C4H3AgN2O (P21/c, monoclinic)
functional: r2SCAN+rVV10
V$_{zz}$(Ag): -18.8 ×10²¹ V/m²
Ag-site field-gradient asymmetry parameter: 0.38
V$_{zz}$(O): -13.3 ×10²¹ V/m²
O-site field-gradient asymmetry parameter: 0.53
magnitude of e²qQ/h at the O site: 8.26 MHz
highest zero-field quadrupole resonance frequency of the O nuclei: 2.36 MHz

Hg$_2$TlBr (No. 63)
functional: r2SCAN+rVV10
plasma energy: 2.00 eV
root mean square (RMS) electron velocity on the Fermi surface: 6.76 ×10⁵ m/s
ρ$_0$ × λ: 88.8 ×10⁻¹⁶ Ω m²
minimum plasma frequency: 0.92 eV
ω$_p$,max: 2.37 eV
product of bulk resistivity and mean free path (ρ$_{0λ}$) along the optimal axis: 65.3 ×10⁻¹⁶ Ω m²

C14H10N4O6Zn (P-1)
functional: r2SCAN+rVV10
electron effective mass at 10° from the a axis: 1.0 m₀
electron effective mass along a direction 16° from the reciprocal axis c*: 3.6 m₀
conduction-band effective mass 10° off the ac-plane normal: 4.2 m₀

Bi2ScGaO6 (P21/c)
functional: r2SCAN shifted to the HSE06 gap + spin-orbit coupling
long-wavelength index of refraction: 2.48
ε$_∞$: 6.16
index of refraction at 589 nm: 2.62
birefringence Δn at long wavelengths: 0.056
Δn at 589 nm: 0.066
Abbe coefficient: 14

C$_{18}$H$_{28}$MnN$_6$O$_2$S$_2$ (No. 2)
functional: r2SCAN+rVV10
C$_{11}$: 16.9 GPa
C$_{12}$: 6.1 GPa
C$_{13}$: 6.0 GPa
C$_{22}$: 25.2 GPa
C$_{23}$: 14.6 GPa
C$_{33}$: 27.2 GPa

SrAuAl (No. 198)
functional: DFT-r2SCAN
ε$_2$ at 0.5 eV excluding the intraband (Drude) term: 47
ε$_2$ at 0.75 eV excluding the intraband (Drude) term: 39
ε$_2$ at 1 eV excluding the intraband (Drude) term: 22
ε$_2$ at 1.25 eV excluding the intraband (Drude) term: 30
ε$_2$ at 1.5 eV excluding the intraband (Drude) term: 32
ε$_2$ at 2 eV excluding the intraband (Drude) term: 17

RuGa (No. 12)
functional: DFT-r2SCAN
n(Ru 4d) per atom summed over filled states: 7.4
Ru 4d-band center vs. E$_F$ (occupied states): -2.38 eV
n(Ga 4s) per atom summed over filled states: 1.0
Ga 4s-band center vs. E$_F$ (occupied states): -7.23 eV
n(Ga 4p) per atom summed over filled states: 2.0
Ga 4p-band center vs. E$_F$ (occupied states): -4.13 eV

Na3ScPu2Te6 (C2/m)
functional: r2SCAN+rVV10
Sc–Te nearest-neighbor distance: 2.97 Å
Pu–Te nearest-neighbor distance: 3.13 Å
Na–Te nearest-neighbor distance: 3.17 Å

CaVBr$_4$ (No. 12)
functional: r2SCAN+U+rVV10 shifted to the HSE06 gap
direct optical absorption onset E$_{onset}$ at 1 μm⁻¹: 4.33 eV
calculated absorption onset relative to the band gap: 0.24 eV
direct optical absorption onset E$_{onset}$ at 10 μm⁻¹: 5.94 eV
direct absorption coefficient at 589 nm: 0.00 per μm
ideal solar cell efficiency η (thickness L = 0.5 μm, direct absorption): 0.0 %

BaTiS$_3$ (No. 36)
functional: DFT-HSE06
calculated band gap: 0.73 eV
experiment: BaTiS3 (hexagonal room-temperature phase, P63cm): band gap = 0.3 eV (300 K, scanning tunnelling spectroscopy)

C$_{11}$H$_{12}$ClN (No. 4)
functional: r2SCAN+rVV10
volume per atom: 9.4 Å^3/atom

CaBiRhO6 (P-31c)
functional: DFT-r2SCAN
plasma energy: 1.08 eV
root mean square (RMS) electron velocity on the Fermi surface: 1.75 ×10⁵ m/s
ρ$_0$ × λ: 81.8 ×10⁻¹⁶ Ω m²
minimum plasma frequency: 0.05 eV
ω$_p$,max: 1.32 eV
product of bulk resistivity and mean free path (ρ$_{0λ}$) along the optimal axis: 54.6 ×10⁻¹⁶ Ω m²

RbScSnCl$_6$ (No. 149)
functional: r2SCAN+rVV10
mass per unit volume: 2.68 g/cm³

Y$_8$Ge$_5$S (No. 82)
functional: DFT-r2SCAN
mean Bader basin volume V$_{Bader}$ of Y: 17.1 Å³
mean Bader basin volume V$_{Bader}$ of Ge: 34.5 Å³
mean Bader basin volume V$_{Bader}$ of S: 28.9 Å³

YAu8In2 (C2/m)
functional: DFT-r2SCAN
N_4d(E$_F$) of Y in states/(eV·Y atom): 0.47
N_5d(E$_F$) of Au in states/(eV·Au atom): 0.072
N_5s(E$_F$) of In in states/(eV·In atom): 0.15
N_5p(E$_F$) of In in states/(eV·In atom): 0.29

Sr$_2$PdTeO$_6$ (No. 12)
functional: DFT-r2SCAN
bulk/shear modulus ratio: 2.78
longitudinal speed of sound: 5.44 km s⁻¹
transverse sound velocity: 2.68 km s⁻¹
average sound speed v$_{avg}$: 3.01 km s⁻¹
Θ$_D$: 373 K
minimum lattice contribution to the thermal conductivity: 1.0 W/mK

MnCO3 (P2/c)
functional: r2SCAN+U
density-of-states mass of conduction electrons: 2.5 m₀
CB effective density of states at 300 K: 1e+20 cm⁻³
separation between the lowest conduction band and the next one of the same spin: 0.00 eV
effective mass of holes: 12 m₀
m$_h$* (DOS): 10 m₀
effective density of states in the valence band at 300 K: 8.5e+20 cm⁻³

C$_6$H$_6$Au$_2$N$_4$Sn (No. 15)
functional: r2SCAN+rVV10
c-axis hole effective mass: 0.23 m₀
effective mass of holes normal to the (100) plane: 13 m₀
m$_h$* along b: 34 m₀

Ti$_3$Rh (No. 223)
functional: DFT-r2SCAN
Re(ε) at 633 nm: -13
imaginary part of the dielectric constant at a wavelength of 633 nm: 28

Li2AcPuF8 (lithium actinium plutonium fluoride) (No. 82)
functional: DFT-r2SCAN
Pu magnetic moment: 4.46 Bohr magnetons

La$_2$ZnSnO$_6$ (No. 148)
functional: DFT-r2SCAN
energy above the ground-state hull: 38 meV/atom
atomization energy per atom: 5.72 eV atom⁻¹
mass per unit volume: 7.10 g/cm³
energy of formation including the spin-orbit interaction: -2.755 eV atom⁻¹

YPtAu2 (I4/mmm)
functional: DFT-r2SCAN
ε$_2$ at 0.5 eV excluding the intraband (Drude) term: 25
ε$_2$ at 0.75 eV excluding the intraband (Drude) term: 19
ε$_2$ at 1 eV excluding the intraband (Drude) term: 11
ε$_2$ at 1.25 eV excluding the intraband (Drude) term: 12
ε$_2$ at 1.5 eV excluding the intraband (Drude) term: 16
ε$_2$ at 2 eV excluding the intraband (Drude) term: 22

ScAlTe$_3$ (No. 40)
functional: r2SCAN+rVV10
mean Bader basin volume V$_{Bader}$ of Sc: 11.9 Å³
mean Bader basin volume V$_{Bader}$ of Al: 8.5 Å³
mean Bader basin volume V$_{Bader}$ of Te: 46.8 Å³

CuHgSCl (No. 51)
functional: r2SCAN+rVV10
mean Bader basin volume V$_{Bader}$ of Cu: 14.5 Å³
mean Bader basin volume V$_{Bader}$ of Hg: 24.0 Å³
mean Bader basin volume V$_{Bader}$ of S: 23.0 Å³
mean Bader basin volume V$_{Bader}$ of Cl: 27.0 Å³

Cs$_3$Mn$_2$O$_4$ (No. 14)
functional: r2SCAN+U
magnetic moment: 0.00 μ_B/atom

Cu$_4$HfSe$_4$ (No. 121)
functional: DFT-r2SCAN
bulk modulus K: 66 GPa

Cu3Te2 (P21/m)
functional: DFT-r2SCAN
NN Cu–Cu separation: 2.56 Å
Cu–Te nearest-neighbor distance: 2.60 Å

PaRuB$_4$ (No. 65)
functional: DFT-r2SCAN
n(B 2p) per atom summed over filled states: 2.3
B 2p-band center vs. E$_F$ (occupied states): -4.93 eV

TeSe$_2$ (No. 1)
functional: r2SCAN+rVV10
C$_{45}$: -1.0 GPa
C$_{46}$: -0.7 GPa
C$_{56}$: 0.9 GPa

La4Pt2In (Pbam)
functional: DFT-r2SCAN
In magnetic moment: 0.04 Bohr magnetons

Na$_4$Zr$_3$S$_8$ (No. 166)
functional: r2SCAN + spin-orbit coupling
spin splitting ΔE$_{VB}$: 0.00 meV
spin-splitting parameter α of the valence band: 0.00 eV Å
spin splitting of the conduction band: 0.00 meV
linear spin-splitting coefficient of the conduction band: 0.00 eV Å

Sc$_2$MgIr$_4$Ga (No. 123)
functional: DFT-r2SCAN
V$_{zz}$(Mg): 0.10 ×10²¹ V/m²
Mg-site field-gradient asymmetry parameter: 0.00
magnitude of e²qQ/h at the Mg site: 0.460 MHz
highest zero-field quadrupole resonance frequency of the Mg nuclei: 0.138 MHz